First-principles data

According to r2SCAN, Zr3Rh4Zn (space group R-3m) has a V/N of 17 A^3/atom.

At the r2SCAN+rVV10 level, BaTcO4Br (space group C2/m) shows a mean Ba Bader volume of 25.6 Å^3, a mean Tc Bader volume of 11.1 Å^3, a mean O Bader volume of 18.4 Å^3 and a mean Br Bader volume of 43.3 Å^3.

According to r2SCAN, Y3PdSi3 (space group Imm2) has a shortest Pd–Si distance of 2.33 angstrom, a dNN(Si–Si) of 2.45 angstrom and a shortest Y–Si distance of 2.96 angstrom.

At the r2SCAN level, AgPuO3 (space group Pnma) shows a Pu-site μ_spin magnitude (incl. SOC) of 2.58 μ_B and a net spin magnetisation including spin-orbit coupling of 2.84 μB per formula unit.

At the r2SCAN+U level, LaFeO3 (space group Imma) shows a V/N of 12 A^3/atom. Measurements on LaFeO3 (Pnma) find a volume of 12.14 Å³/atom (275 K, diffraction).

According to r2SCAN+rVV10, Fr2TlBiI6 (space group Fm-3m) has an electron DOS effective mass of 0.82 m_e, a NC (300 K) of 1.9e+19 cm⁻³, a ΔE to next CB of 0.00 eV, a valence-band hole effective mass of 0.13 m_e, a mdh* of 0.12 m_e and a NV (300 K) of 1.1e+18 cm⁻³.

At the r2SCAN level, Ti2NbFe (space group P4/mmm) shows a 450 nm reflectance of 53 %, a 550 nm reflectance of 56 %, a 633 nm reflectance of 60 % and a 650 nm reflectance of 61 %.

According to r2SCAN, CsP4N7 (space group Pnma) has an energy separation ΔE to the next valence band of 0.00 eV.

According to r2SCAN+rVV10 shifted to the HSE06 gap, C7H14O2Cl2 (space group P1) has a n∞ of 1.59, a high-frequency relative permittivity of 2.54, a 589 nm refractive index of 1.61, a Δn (long-wavelength limit) of 0.078, a refractive-index anisotropy at 589 nm of 0.083 and an Abbe value of 65.

At the r2SCAN+rVV10 level, gallium(III) antimonide (GaSb) shows a mean net atomic charge of Ga from Bader analysis of 0.37 e and a mean net atomic charge of Sb from Bader analysis of -0.37 e.

According to r2SCAN, HfIr7 (space group Fm-3m) has a L* of 86, a CIELAB a* of -3, a colour coordinate b* of 6 and a C* of 7.

According to r2SCAN, Sr2NiSn6 (space group Amm2) has a width of the hyperbolic frequency range of 0.00 eV and an average imaginary part of the interband relative permittivity (800–2500 nm) of 27.

According to r2SCAN+rVV10, La6P3Se2S (space group C2/m) has a 5d-projected electron count per La site in the occupied bands of 2.0, a 4f-projected electron count per La site in the occupied bands of 0.2, an EF-referenced center of mass of the occupied La 4f partial DOS of -2.44 eV, a 3p-projected electron count per P site in the occupied bands of 3.8, an EF-referenced center of mass of the occupied P 3p partial DOS of -2.60 eV and a 4p-projected electron count per Se site in the occupied bands of 4.5.

According to r2SCAN+rVV10 shifted to the HSE06 gap, C10H10Br2O2 (space group Cc) has a theoretical absorption threshold measured from the band-gap energy of 0.04 eV, an energy at which direct absorption first reaches 10 per micrometre of 3.27 eV, an absorption coefficient at 589 nm from direct transitions of 0.00 per μm and an ideal solar conversion efficiency of a 0.5 micron thick PV cell without phonon-assisted absorption of 8.0 %.

According to r2SCAN+rVV10, Mn4CrTe8 (space group C2/m) has a total magnetic moment per atom of 1.4 μB per atom.

At the r2SCAN level, Y2Ag5F12 (space group C2/m) shows a total magnetic moment per atom of 0.0 μB per atom.

According to r2SCAN, Ti3Rh3Ga2 (space group R3m) has a mean net atomic charge of Ti from Bader analysis of 1.19 e, a mean net atomic charge of Rh from Bader analysis of -1.21 e and a mean net atomic charge of Ga from Bader analysis of 0.02 e.

According to r2SCAN, Ag2Pt3Se8 (space group C2/m) has a plasma frequency of 1.62 eV, an rms electron group velocity at EF of 2.38 ×10⁵ m/s, an electrical resistivity times electron MFP of 48.3 ×10⁻¹⁶ Ω m², a ħω_p,min of 1.00 eV, an ωp,max of 1.90 eV and a figure of merit ρλ along the optimal transport axis of 35.8 ×10⁻¹⁶ Ω m².

At the r2SCAN level, LaFe2Al8 (space group Pbam) shows a largest sphere-integrated spin magnetic moment of 1.73 μ_B and an altermagnetic stabilisation energy, min E_other − min EAM of -18 meV per magnetic atom.

According to r2SCAN, Pd6PtAg (space group P4/mmm) has a mean net atomic charge of Pd from Bader analysis of 0.01 e, a mean net atomic charge of Pt from Bader analysis of -0.19 e and a mean net atomic charge of Ag from Bader analysis of 0.13 e.

According to r2SCAN+rVV10, P2TeO6F2 (space group P-3) has an energy separation ΔE to the next valence band of 1.78 eV.

At the r2SCAN+rVV10 level, Au2SnS3 (space group Cmc21) shows a second-order elastic constant C11 of 21.4 GPa, a second-order elastic constant C12 of 17.6 GPa, a second-order elastic constant C13 of 15.7 GPa, a second-order elastic constant C22 of 45.9 GPa, a second-order elastic constant C23 of 30.5 GPa and a second-order elastic constant C33 of 40.5 GPa.

At the r2SCAN level, LaMgZnGa2 (space group I-4m2) shows a bulk modulus B of 68 GPa.

According to r2SCAN shifted to the HSE06 gap, Si2N3H (space group Cmc21) has a n∞ of 1.85, a high-frequency relative permittivity of 3.43, a 589 nm refractive index of 1.87, a Δn (long-wavelength limit) of 0.041, a refractive-index anisotropy at 589 nm of 0.042 and an Abbe value of 57.